Calculated properties

Within r2SCAN meta-GGA, Chevrel-phase Mo3Te4 (+0.8% equibiaxial strain in (11-20)) is found to have a volume per atom of 26.6 Å3/atom. As measured, unstrained Mo3Te4 (R-3) has a volume of 24.94 Å³/atom (293 K, diffraction). SnHg3Se2Te2 in Cmm2 was studied in PET-MAD-S 1.6+D3(BJ) (machine-learned potential) (remark: without LO-TO splitting), where its highest Γ-point phonon frequency equals 169 cm⁻¹. ordered HfGa0.5Al1.5 in R-3m was studied in r2SCAN+SOC, where its volume per atom equals 16.9 Å3/atom. Within PET-OMAD-S (machine-learned potential), Zr5NbC5 in C2/m (-0.75% uniaxial strain along [001]) is found to have a volume per atom of 13.4 Å3/atom.